DFT results

At the GGA-PBE level, orthorhombic MnCoPt2Ni4 (Pmm2) shows a volume of 12.5 Å³/atom.
At the GGA-PBEsol level, orthorhombic LiCaN (Pnma) (biaxial ε∥ = -1%, (001) plane) shows a volume of 13.8 Å³/atom.
According to Stillinger-Weber (force field), tetragonal Cd2SSe (P-4m2) (67% unlike-species pairs, P-4m2 ordering) has a volume of 26.2 Å³/atom.
According to LDA, 3C-SiC (F-43m) has a volume of 10.2 Å³/atom. In experiments on it, the volume is 10.35 Å³/atom (diffraction).
At the r²SCAN level, rhombohedral Zr3Au4 (R-3) shows a volume of 19.6 Å³/atom.
At the LDA level, trigonal ZnGeN2 (P3m1) shows a volume of 11.2 Å³/atom. Experimentally, ZnGeN2 (Pna21) has a volume of 11.40 Å³/atom (diffraction).
At the SevenNet-l3i5 (machine-learned potential) level, rhombohedral Hf2CN (R-3m) shows a volume of 12.1 Å³/atom.
At the GGA-PBE level, 4H-Cu (P6_3/mmc) shows a volume of 12.0 Å³/atom. Measurements on Cu (Fm-3m) find a volume of 11.58 Å³/atom (diffraction).
At the MACE-MPA-0 (machine-learned potential) level, tetragonal MgZnO2 (I-42d) (biaxial ε∥ = +1%, (100) plane) shows a volume of 12.3 Å³/atom.
According to LDA, trigonal InGa7P8 (P3m1) (biaxial ε∥ = +3%, (0001) plane) has a volume of 21.2 Å³/atom.
According to PET-MAD-S 1.6+D3(BJ) (machine-learned potential), Ta2O5 (Cmmm) (+1.6% uniaxial strain along [100]) has a volume of 13.8 Å³/atom. Measurements on unstrained Ta2O5 (Pmmm) find a volume of 12.73 Å³/atom (diffraction).
According to EAM (force field), trigonal AlMo (P3m1) has a volume of 17.1 Å³/atom.
According to GGA-PBEsol, rhombohedral Al4PAs3 (R3m) has a volume of 22.3 Å³/atom.
At the PBE+D3(BJ) level, monoclinic Zr2TiSSe5 (Cm) (4 GPa) shows a volume of 20.9 Å³/atom.
According to LDA, MnMoN2 (P63/mmc) has a volume of 8.8 Å³/atom.
According to PET-OMAD-S (machine-learned potential), alpha′-Ag3In (Pm-3m) has a volume of 17.8 Å³/atom. When it is measured, the volume is 17.79 Å³/atom (diffraction).
At the GGA-PBE level, cubic LaPd3B (Pm-3m) (4 GPa) shows a volume of 16.7 Å³/atom. Measurements on LaPd3B (Pm-3m) at ambient pressure find a volume of 15.13 Å³/atom (diffraction).
At the PET-OMat-S (machine-learned potential) level, high-temperature clinoenstatite (MgSiO3) (C2/c) (biaxial ε∥ = +1.5%, (001) plane) shows a volume of 11.4 Å³/atom. When unstrained MgSiO3 (Pbca) is measured, the volume is 10.42 Å³/atom (diffraction).
At the GGA-PBEsol level, delafossite AgAlO2 (R-3m) shows a volume of 11.0 Å³/atom. Experiment gives AgAlO2 (P63/mmc) a volume of 11.09 Å³/atom (diffraction).
At the GGA-PBE level, wurtzite BeS (P63mc) shows a volume of 14.5 Å³/atom.
At the SevenNet-l3i5+D3(BJ) (machine-learned potential) level, monoclinic TaSbO5 (P2/m) shows a volume of 13.9 Å³/atom.
According to PBE+D3(BJ), monoclinic WMoS2Te2 (Pm) (uniaxial strain ∥ [010]: -0.8%) has a volume of 21.3 Å³/atom.
According to rev-vdW-DF2, cubic NbN has a volume of 10.7 Å³/atom. In experiments on NbN (Fm-3m), the volume is 10.50 Å³/atom (diffraction).
According to EAM (force field), orthorhombic AgAl3 (Cmmm) has a volume of 16.7 Å³/atom.